DFT results

hexagonal close-packed thulium by AM05 => length of lattice vector a 3.508 Å, cell length c 5.448 Å; vs measured: a = 3.54, c = 5.55 Å (hcp, 298 K)
hexagonal erbium disilicide by GGA-PBEsol => length of lattice vector a 4.057 Å, cell length c 3.806 Å; vs measured: a = 3.78 Å (hexagonal)
Ni3V2O8 [Cmce] by revPBE+D3 (remark: D3 may have made this false) => length of lattice vector a 5.891 Å, cell length b 11.424 Å, cell length c 8.197 Å; vs measured: a = 5.936, b = 11.42, c = 8.24 Å (on the paper's own axes)
orthorhombic palladium disulfide by HSE06+D3 => length of lattice vector a 5.420 Å, cell length b 5.497 Å, cell length c 7.392 Å; vs measured: a = 5.46, b = 5.541, c = 7.531 Å (powder, on the paper's own axes)
hashemite (barium chromate(VI)) by optB86b-vdW => length of lattice vector a 9.074 Å, cell length b 5.511 Å, cell length c 7.303 Å; vs measured: a = 9.117, b = 5.526, c = 7.335 Å (powder X-ray diffraction at ambient conditions, on the paper's own axes)
rock salt yttrium monosulphide [Fm3̄m, no. 225] by r2SCAN+rVV10 => length of lattice vector a 5.508 Å; vs measured: a = 5.496 Å (cubic)
ErPdSb [F-43m] by HSE => length of lattice vector a 6.512 Å; vs measured: a = 6.472 Å (single crystal, single-crystal X-ray diffraction)
CsCu₂I₃ (cesium copper iodide) [Cmcm, no. 63] by revTPSS => length of lattice vector a 10.522 Å, cell length b 13.610 Å, cell length c 5.907 Å; vs measured: a = 10.505, b = 13.147, c = 6.072 Å (diffraction, on the paper's own axes)
jacobsite (manganous ferrite) by optB86b-vdW => length of lattice vector a 8.380 Å; vs measured: a = 8.474 Å (spinel, synthetic)
Sr₂CdGe₂OS₆ [P4̄2₁m, no. 113] by HSE => length of lattice vector a 9.677 Å, cell length c 6.228 Å; vs measured: a = 9.592 Å (tetragonal)
Mn7SiO12 [I41/acd] by r2SCANh => length of lattice vector a 9.422 Å, cell length c 18.643 Å; vs measured: a = 9.426, c = 18.696 Å (diffraction)
Cu2ZnSiS4 [Pmn21] by optB88-vdW => length of lattice vector a 7.371 Å, cell length b 6.466 Å, cell length c 6.174 Å; vs measured: a = 7.437, b = 6.4, c = 6.139 Å (single crystal, 296 K, single-crystal X-ray diffraction, on the paper's own axes)
calcite-type cobaltous carbonate by vdW-DF2 => length of lattice vector a 4.766 Å, cell length c 15.273 Å; vs measured: a = 4.66, c = 14.979 Å (calcite structure, powder, 300 K, energy-dispersive XRD)
Mn₃B₄ (manganese boride) [Immm, no. 71] by r2SCAN+D4 => length of lattice vector a 2.936 Å, cell length b 2.988 Å, cell length c 12.835 Å; vs measured: a = 2.96, b = 3.032, c = 12.86 Å (diffraction, on the paper's own axes)
K₄Ge(P₂S₆)₂ [C2/c, no. 15] by PBE0 => length of lattice vector a 12.682 Å, cell length b 8.114 Å, cell length c 23.577 Å, ∠(a, c) 101.59 °
CsSCN [Pnma] by vdW-DF3-opt2 => length of lattice vector a 7.894 Å, cell length b 6.173 Å, cell length c 8.297 Å; vs measured: a = 7.978, b = 6.332, c = 8.332 Å (diffraction, on the paper's own axes)